Simulation summary

MACE-MPA-0 (machine-learned potential) run on CdCa3 [Cmcm] finished: heat of formation = -0.19 eV/atom
OFR2 run on cubic ScN, under biaxial strain of +1.5% in the (110) plane, other dimensions fixed finished: strain energy = 7.655 meV per atom, average of the two in-plane principal stresses (tension taken as positive) = 7.596 GPa
DFT-PBEsol run on NaNbSe2 [P-6m2] finished: frequency of the lowest Γ-point optical mode (negative values denote imaginary frequencies) = 126.2 1/cm
vdW-DF-C09 run on Au3V [Pm-3m] finished: volume per atom = 16.9 Å^3/atom
MACE-MPA-0 (machine-learned potential) run on Au2CuSn4 [C2/m], at 1 GPa finished: volume per atom = 22.3 Å^3/atom
TASK run on C38H22 [P2_1/c], at p = 1 GPa finished: hole eff. mass (directional harmonic avg.) = 2.898 m0
DFT-PBEsol run on CoTiP [F-43m] finished: elastic tensor component C44 = 119.1 GPa, ν (Hill average) = 0.267, longitudinal sound speed in the polycrystalline material = 7.726 km s⁻¹, transverse sound velocity v_t of the polycrystalline aggregate = 4.356 km s⁻¹, θ_D from elastic constants = 613.0 K
RPA@r²SCAN run on CoSi2 [I4/mcm] finished: heat of formation = -0.19 eV/atom; vs experiment: CoSi2 (Fm-3m): formation enthalpy -0.356 eV/atom (298 K)
hybrid DFT (HSE06) run on KNiSbBr2Cl4 [C2] finished: net magnetic moment μ = 0.22 Bohr magnetons per atom
DFT-PBEsol run on Zr3CaSrO8 [Cm] finished: heat of formation = -3.36 eV/atom
hybrid DFT (HSE06) run on In2Cu5ZnCa4 [Amm2] finished: theoretical electronic band gap = 0.00 eV
mBEEF run on RuTiSi [Pnma] (remark: doubtful: the average over energy may be far from the value at the Fermi level itself, and can even change the other way) finished: electronic density of states near the Fermi level (within about 0.4 eV) = 0.436 states/eV per atom
sX-LDA run on A15 PtNb3 finished: volume per atom = 16.8 Å^3/atom; vs experiment: volume 16.96 Å³/atom (diffraction)
MACE-MPA-0 (machine-learned potential) run on Ni5Li [P-62m] finished: G_VRH = 64.12 GPa, modulus of elasticity (Hill average) = 167.4 GPa, elastic tensor component C11 = 241.2 GPa, elastic tensor component C12 = 116.7 GPa, elastic tensor component C13 = 73.79 GPa, elastic tensor component C33 = 280.8 GPa
DFT-PBEsol run on Ge7C [Pmm2], +1% biaxial strain in the (010) plane finished: electronic density of states near the Fermi level (within about 0.2 eV) = 0.076 states/eV per atom, strain energy = 2.037 meV per atom, average of the two in-plane principal stresses (tension taken as positive) = 1.732 GPa
HSE06+D3 run on CF4 phase II, at p = 4 GPa finished: theoretical electronic band gap = 12.58 eV
DFT (r2SCAN) run on CoLa2MgO6 [R-3], -0.8% [0001] uniaxial strain finished: net magnetic moment μ = 0.10 Bohr magnetons per atom
DFT (LDA) run on Ni2In [Cmcm], -1.5% uniaxial strain along [100] finished: electronic density of states near the Fermi level (within about 0.2 eV) = 0.721 states/eV per atom
hybrid DFT (HSE06) run on Al4Sc2InN7 [R3m], +1% biaxial strain parallel to (0001) finished: theoretical smallest direct gap = 2.709 eV
HSEsol run on NiAs-type NbS [P63/mmc] finished: theoretical electronic band gap = 0.00 eV
hybrid DFT (HSE06) run on TiHfCd2O6 [R3], -1.5% [0001] uniaxial strain finished: average transverse strain = 0.326 %
DFT (r2SCAN) run on ordered CdS0.25Te0.75 [P3m1] finished: K_0 = 44 GPa
DFT-PBEsol run on ordered TaSi0.5Ge0.5 [Pmmm] finished: electronic density of states near the Fermi level (within about 0.2 eV) = 0.426 states/eV per atom, mean magnitude of the group velocity on the Fermi surface = 7.888 10⁵ m/s
MACE-MPA-0 (machine-learned potential) run on ZrRuIr2 [P4/mmm] finished: K_0 = 248 GPa
DFT (r2SCAN) run on SnFeAg2S4 [Fmm2] finished: net magnetic moment μ = 0.00 Bohr magnetons per atom
DFT-PBEsol run on PdCoFe10 [C2/m], uniaxial strain ∥ [010]: +2%, transverse dimensions constant finished: net magnetic moment μ = 2.29 Bohr magnetons per atom
DFT-PBEsol run on MnK2CsO4 [I-42m] finished: net magnetic moment μ = 0.25 Bohr magnetons per atom
MN15 run on wurtzite MgSe [P6_3mc], -0.75% [11-20] uniaxial strain finished: volume per atom = 26.4 Å^3/atom
DFT-PBEsol run on La5As4Bi [I4/mmm], uniaxial strain ∥ [110]: -3%, transverse dimensions constant finished: electronic density of states near the Fermi level (within about 0.2 eV) = 0.117 states/eV per atom, strain energy = 15.35 meV per atom, uniaxial stress σ (positive in tension) = -5.749 GPa
DFT (r2SCAN) run on Ca4Se3 [R-3m] finished: volume per atom = 29.0 Å^3/atom
DFT-PBEsol run on La2Y2Ge2O [I4/mmm] finished: volume per atom = 23.6 Å^3/atom
r²SCAN+D3(BJ) run on MgSr2Cl6 [C2/m] (remark: doubtful) finished: hole eff. mass (directional harmonic avg.) = 2.395 m0